Calculated properties

Calculations on TlFeF4 (P2_1/m) with r²SCAN+U yield a maximum local magnetic moment of 4.04 μ_B, a μ_0M_s of 0.00 T and an energy of the lowest non-ferromagnetic order relative to the ferromagnetic state of -97 meV per magnetic atom.
With r²SCAN+U, we obtain for Ag2Ni2TiO5 (Pm) (remark: the magnetic order is undecided) a maximum local magnetic moment of 1.67 μ_B, a μ_0M_s of 0.20 T and an energy of the lowest non-ferromagnetic order relative to the ferromagnetic state of -14 meV per magnetic atom.
Calculations on LiCu3Fe4O12 (Im-3) with r²SCAN+U yield a maximum local magnetic moment of 3.76 μ_B, a μ_0M_s of 1.09 T, an absolute value of the spin polarization at E_F of 95 % and an energy of the lowest non-ferromagnetic order relative to the ferromagnetic state of 56 meV per magnetic atom.
With r2SCAN meta-GGA, we obtain for ScCoSb (Pnma) a maximum local magnetic moment of 1.23 μ_B, a μ_0M_s of 0.21 T, an absolute value of the spin polarization at E_F of 8 % and an energy of the lowest non-ferromagnetic order relative to the ferromagnetic state of 40 meV per magnetic atom.
Calculations on Tl2PaUO6 (Fm-3m) with r²SCAN+U (remark: the magnetic order is undecided) yield a maximum local magnetic moment of 0.91 μ_B, a μ_0M_s of 0.00 T and an energy of the lowest non-ferromagnetic order relative to the ferromagnetic state of 0.0 meV per magnetic atom.
With r²SCAN+U, we obtain for Cs3Co2Fe3O10 (I-42d) a maximum local magnetic moment of 3.57 μ_B, a μ_0M_s of 0.00 T and an energy of the lowest non-ferromagnetic order relative to the ferromagnetic state of -559 meV per magnetic atom.
Calculations on Li5Fe3S7 (R3) with r²SCAN+rVV10 yield a maximum local magnetic moment of 3.47 μ_B, a μ_0M_s of 0.00 T and an energy of the lowest non-ferromagnetic order relative to the ferromagnetic state of -425 meV per magnetic atom.
With r²SCAN+rVV10, we obtain for NiBO3 (Pmma) a maximum local magnetic moment of 0.81 μ_B, a μ_0M_s of 0.00 T and an energy of the lowest non-ferromagnetic order relative to the ferromagnetic state of -3 meV per magnetic atom.
Calculations on Y2Mn6O9 (C2/m) with r²SCAN+U yield a maximum local magnetic moment of 4.22 μ_B, a μ_0M_s of 0.00 T and an energy of the lowest non-ferromagnetic order relative to the ferromagnetic state of -49 meV per magnetic atom.
Calculations on V2F5 (C2/c) with r²SCAN+U (remark: the magnetic order is undecided) yield a maximum local magnetic moment of 1.90 μ_B, a μ_0M_s of 0.69 T, an absolute value of the spin polarization at E_F of 100 % and an energy of the lowest non-ferromagnetic order relative to the ferromagnetic state of 1 meV per magnetic atom.
Calculations on ReMnSi (Pnma) with r2SCAN meta-GGA yield a maximum local magnetic moment of 2.59 μ_B, a μ_0M_s of 0.00 T, an absolute value of the spin polarization at E_F of 0.0 % and an energy of the lowest non-ferromagnetic order relative to the ferromagnetic state of -37.9 meV per magnetic atom.
With r2SCAN meta-GGA, we obtain for BaMn2(PO4)2 (P1) a maximum local magnetic moment of 4.08 μ_B, a μ_0M_s of 0.00 T and an energy of the lowest non-ferromagnetic order relative to the ferromagnetic state of -12 meV per magnetic atom.
With r2SCAN meta-GGA, we obtain for Na2CoNH2 (Immm) a maximum local magnetic moment of 0.94 μ_B, a μ_0M_s of 0.00 T, an absolute value of the spin polarization at E_F of 0.0 % and an energy of the lowest non-ferromagnetic order relative to the ferromagnetic state of -92 meV per magnetic atom.
Calculations on UTc2Si2 (I4/mmm) with r2SCAN meta-GGA yield a maximum local magnetic moment of 2.30 μ_B, a μ_0M_s of 0.30 T, an absolute value of the spin polarization at E_F of 11 % and an energy of the lowest non-ferromagnetic order relative to the ferromagnetic state of 62 meV per magnetic atom.
Calculations on Ba2CoO4 (P-3m1) with r²SCAN+U yield a maximum local magnetic moment of 2.98 μ_B, a μ_0M_s of 0.00 T and an energy of the lowest non-ferromagnetic order relative to the ferromagnetic state of -15 meV per magnetic atom. When Ba2CoO4 (monoclinic, P21/c) is measured, the ordered moment is 2.69 μB (single crystal, for Co, 5 K, single-crystal neutron diffraction).
Calculations on Cs2CoMnF6 (I4/mmm) with r²SCAN+rVV10 yield a maximum local magnetic moment of 4.19 μ_B, a μ_0M_s of 0.15 T and an energy of the lowest non-ferromagnetic order relative to the ferromagnetic state of -60 meV per magnetic atom. In the lab, Cs2CoMnF6 (12R, R-3m) shows a saturation moment per atom of 0.199 μB.
With r2SCAN meta-GGA, we obtain for SrOsNbO6 (P312) a maximum local magnetic moment of 1.39 μ_B, a μ_0M_s of 0.00 T and an energy of the lowest non-ferromagnetic order relative to the ferromagnetic state of -8 meV per magnetic atom.
With r²SCAN+U+rVV10, we obtain for V2O3F3 (Pm) a maximum local magnetic moment of 0.72 μ_B, a μ_0M_s of 0.00 T and an energy of the lowest non-ferromagnetic order relative to the ferromagnetic state of -15 meV per magnetic atom.
Calculations on CsGdO2 (R-3m) with r2SCAN meta-GGA yield a maximum local magnetic moment of 6.87 μ_B, a μ_0M_s of 0.00 T and an energy of the lowest non-ferromagnetic order relative to the ferromagnetic state of -4 meV per magnetic atom.
Calculations on MnFeIr4 (Pmmm) with r2SCAN meta-GGA yield a maximum local magnetic moment of 3.42 μ_B, a μ_0M_s of 0.00 T, an absolute value of the spin polarization at E_F of 0.0 % and an energy of the lowest non-ferromagnetic order relative to the ferromagnetic state of -71.1 meV per magnetic atom.
With GGA-PBE, we obtain for Co2MoCl7 (Cmcm) a maximum local magnetic moment of 2.23 μ_B and a μ_0M_s of 0.00 T.
With GGA-PBE, we obtain for EuSe2 (I4/mcm) a maximum local magnetic moment of 6.73 μ_B, a μ_0M_s of 1.03 T, an absolute value of the spin polarization at E_F of 47 % and an energy of the lowest non-ferromagnetic order relative to the ferromagnetic state of 1 meV per magnetic atom. Experimentally, it has a saturation moment per atom of 2.333 μB (tetragonal, single crystal, in a saturating field, 2 K, isothermal magnetisation).
With r2SCAN meta-GGA, we obtain for Zr2VH6 (I4/mmm) a maximum local magnetic moment of 1.43 μ_B, a μ_0M_s of 0.32 T, an absolute value of the spin polarization at E_F of 9 % and an energy of the lowest non-ferromagnetic order relative to the ferromagnetic state of 28.1 meV per magnetic atom.
With r²SCAN+U, we obtain for V2O3F (C2/m) a maximum local magnetic moment of 1.47 μ_B, a μ_0M_s of 0.55 T and an energy of the lowest non-ferromagnetic order relative to the ferromagnetic state of 4.9 meV per magnetic atom.
Calculations on LiV3O4 (I4/mmm) with r²SCAN+U (remark: the magnetic order is undecided) yield a maximum local magnetic moment of 1.97 μ_B, a μ_0M_s of 0.00 T, an absolute value of the spin polarization at E_F of 0.0 % and an energy of the lowest non-ferromagnetic order relative to the ferromagnetic state of -196 meV per magnetic atom.
Calculations on CrClF (Pmmn) with GGA-PBE yield a maximum local magnetic moment of 3.09 μ_B, a μ_0M_s of 0.00 T and an energy of the lowest non-ferromagnetic order relative to the ferromagnetic state of -23 meV per magnetic atom.
With r2SCAN meta-GGA, we obtain for NiMnTc2O6 (R3) a maximum local magnetic moment of 3.89 μ_B, a μ_0M_s of 0.11 T and an energy of the lowest non-ferromagnetic order relative to the ferromagnetic state of -228 meV per magnetic atom.
Calculations on CeBeSi (P6_3/mmc) with GGA-PBE yield a maximum local magnetic moment of 0.43 μ_B, a μ_0M_s of 0.00 T, an absolute value of the spin polarization at E_F of 0.0 % and an energy of the lowest non-ferromagnetic order relative to the ferromagnetic state of -6 meV per magnetic atom.
With r2SCAN meta-GGA, we obtain for Na4CoO4 (Cmcm) a maximum local magnetic moment of 2.99 μ_B, a μ_0M_s of 0.00 T and an energy of the lowest non-ferromagnetic order relative to the ferromagnetic state of -18.9 meV per magnetic atom.
With r2SCAN meta-GGA, we obtain for Lu2CrFeSi4 (Amm2) a maximum local magnetic moment of 2.02 μ_B, a μ_0M_s of 0.36 T, an absolute value of the spin polarization at E_F of 10 % and an energy of the lowest non-ferromagnetic order relative to the ferromagnetic state of 4 meV per magnetic atom.
With r2SCAN meta-GGA, we obtain for GdCuSi (P-6m2) a maximum local magnetic moment of 7.15 μ_B, a μ_0M_s of 1.50 T, an absolute value of the spin polarization at E_F of 29 % and an energy of the lowest non-ferromagnetic order relative to the ferromagnetic state of 39 meV per magnetic atom. Experiment gives GdCuSi (AlB2 type, P6/mmm) a saturation moment per atom of 2.3 μB.
With r2SCAN meta-GGA, we obtain for NaAgCuF6 (C2/c) a maximum local magnetic moment of 1.11 μ_B and a μ_0M_s of 0.10 T.